Simulation summary

compound; symmetry; system; theory; remark; result; measured
Ga2Ag2Mg2Ba; R-3m; In(Ga) defect, 1-in-8 replacement; PBEsol; -; density of states within about 0.4 eV of the Fermi level 0.527 states/eV per atom; -
Rh2B; Pnma; -; vdW-DF-cx; -; density of states within about 0.4 eV of the Fermi level 0.757 states/eV per atom; -
Zn2CuRu; P4/mmm; neutral Vac(Cu) defect, 32 atoms per supercell; PBEsol; -; density of states within about 0.4 eV of the Fermi level 0.429 states/eV per atom; -
Cu2AgPd3; P4/mmm; neutral Vac(Ag) defect, 24 atoms per supercell; MS-B86bl; doubtful; density of states within about 0.4 eV of the Fermi level 1.210 states/eV per atom; -
Re2Mo3S10; Cm; neutral Vac(Mo) defect (site 1 of 3), 30 atoms per supercell; HSE06+D3(BJ); doubtful: the average over energy may be far from the value at the Fermi level itself, and can even change the other way; density of states within about 0.4 eV of the Fermi level 0.155 states/eV per atom; -
VIn2MgO6; R3; neutral Mg(In) defect (site 2 of 2), 40 atoms per supercell; r²SCAN; doubtful: the cells may differ in a second way, such as a distortion that only some of them made, so their differences needn't come from the stated change; density of states within about 0.4 eV of the Fermi level 0.146 states/eV per atom; -
ZrGaAl2; I4/mmm; -; mBEEF; -; density of states within about 0.4 eV of the Fermi level 0.330 states/eV per atom; -
hexagonal titanium diboride; -; Nb(Ti) defect, dopant: Nb, 6.25%; BEEF-vdW; -; density of states within about 0.4 eV of the Fermi level 0.169 states/eV per atom; -
Hf4NiSi; I422; Pt substituting for Ni, 1 in 4; HSE06; doubtful: the average over energy may be far from the value at the Fermi level itself, and can even change the other way; density of states within about 0.4 eV of the Fermi level 0.746 states/eV per atom; -
G-phase Al16Ni7Ti6; -; Zn(Al) defect (12-fold site), 1-in-16 replacement; r2SCAN+rVV10; -; density of states within about 0.4 eV of the Fermi level 0.389 states/eV per atom; -
Ni7W; P-6m2; Fe(Ni) defect (site 2 of 3), 1-in-21 replacement; r²SCAN; -; "density of states within about 0.4 eV of the Fermi level 1.068 states/eV per atom; spin polarisation near the Fermi level -23.56 %; net spin moment of the cell 4.806 μB; largest spin moment on one atom 2.646 μB"; -
Ir3Ru; C2/m; Au(Ir) defect (site 3 of 3), 1-in-24 replacement; OFR2; -; density of states within about 0.4 eV of the Fermi level 0.937 states/eV per atom; -
Sn4In2PdSr2; I4/mmm; -; r²SCAN; -; density of states within about 0.4 eV of the Fermi level 0.467 states/eV per atom; -
Mo6W3Nb; P21/m; -; r2SCAN+SOC; -; density of states within about 0.4 eV of the Fermi level 0.475 states/eV per atom; -
AuAg2In; P4/mmm; Pb substituting for In, 1 in 8; HSE12s; -; density of states within about 0.4 eV of the Fermi level 0.279 states/eV per atom; -
Cu2ZnGaTe4; I-42m; In substituting for Zn, 1 in 4; r²SCAN; -; density of states within about 0.4 eV of the Fermi level 0.389 states/eV per atom; -
WV6Ge; Pm-3; neutral vanadium antisite on the germanium site, 32 atoms per supercell; HSE06; -; density of states within about 0.4 eV of the Fermi level 0.678 states/eV per atom; -
Ni4Fe3Mn; P2/m; -; vdW-DF-cx; -; "density of states within about 0.4 eV of the Fermi level 0.898 states/eV per atom; spin polarisation near the Fermi level -34.78 %; largest spin moment on one atom 3.143 μB"; -
MnCoGe; P63/mmc; -; PBEsol; -; "density of states within about 0.4 eV of the Fermi level 0.785 states/eV per atom; spin polarisation near the Fermi level -11.89 %; largest spin moment on one atom 2.497 μB"; ordered moment = 2.4 μB (hexagonal Ni2In-type, for Mn, NMR)
AgAu; P-3m1; neutral Vac(Au) defect, 36 atoms per supercell; PBEsol; doubtful; density of states within about 0.4 eV of the Fermi level 0.329 states/eV per atom; -
Ga2CuV; P4/mmm; neutral Ga(V) defect, 32 atoms per supercell; r²SCAN; -; density of states within about 0.4 eV of the Fermi level 0.428 states/eV per atom; -
W2N3; Cm; neutral N vacancy (site 2 of 4), 30-atom cell; PBEsol; -; density of states within about 0.4 eV of the Fermi level 0.197 states/eV per atom; -
Ba4GeP; Fddd; -; mBEEF; -; density of states within about 0.4 eV of the Fermi level 0.503 states/eV per atom; -
Ga6Zr10C; P-31m; -; r2SCAN+SOC; -; density of states within about 0.4 eV of the Fermi level 0.762 states/eV per atom; -
PtNb2Ti; P42/mmc; Pd(Pt) defect, 1-in-8 replacement; HSE06; -; density of states within about 0.4 eV of the Fermi level 0.555 states/eV per atom; -
Heusler AlCo2Ta; -; As(Al) defect, 1-in-8 replacement; r²SCAN; -; "density of states within about 0.4 eV of the Fermi level 0.150 states/eV per atom; spin polarisation near the Fermi level 96.09 %; net spin moment of the cell 18 μB; largest spin moment on one atom 1.266 μB"; -
Rh3NbTi2; P4/mmm; neutral Rh(Ti) defect, 24 atoms per supercell; HSE06; -; density of states within about 0.4 eV of the Fermi level 0.461 states/eV per atom; -
Magnéli phase Ti5O9; -; C(O) defect (site 8 of 9), 1-in-18 replacement; PBEsol; -; "density of states within about 0.4 eV of the Fermi level 0.484 states/eV per atom; net spin moment of the cell 0.000 μB; largest spin moment on one atom 0.000 μB"; -
Al3RuTi2; P63/mmc; neutral Vac(Al) defect, 36 atoms per supercell; optPBE-vdW; -; density of states within about 0.4 eV of the Fermi level 0.970 states/eV per atom; -
AlRu6Nb2Ti3; Pmm2; -; PBEsol; doubtful: the average over energy may be far from the value at the Fermi level itself, and can even change the other way; density of states within about 0.4 eV of the Fermi level 0.501 states/eV per atom; -
Ni6HfSb; P4/mmm; -; HSE06; -; density of states within about 0.4 eV of the Fermi level 0.352 states/eV per atom; -
Hf3ZrRh4Cu4Zn4; I222; -; PBEsol; -; "density of states within about 0.4 eV of the Fermi level 0.553 states/eV per atom; energy of mixing from HfRhCuZn and ZrRhCuZn in the I-4m2 structure 0.056 meV/atom"; -